Simulation summary

Crystal; Space group; System; Method; Result; lab value
tetragonal barium titanium oxide BaTiO₃; P4bm, #100; -; r2SCAN meta-GGA; volume 13.0 Å^3/atom; BaTiO3 (R3m): volume = 12.84 Å³/atom (diffraction)
orthorhombic thallium copper hafnium telluride Tl₂Cu₂HfTe₄; C222, #21; temperature: 300; r2SCAN+rVV10; "relative weight of four-phonon processes in the scattering of heat-conducting phonons at 300 K (r2SCAN Boltzmann transport) 32 %; phonon mean-free-path at a normalised accumulated thermal conductivity of 0.5 at 300 K (Peierls–Boltzmann equation, r²SCAN) 3.0 nm"; -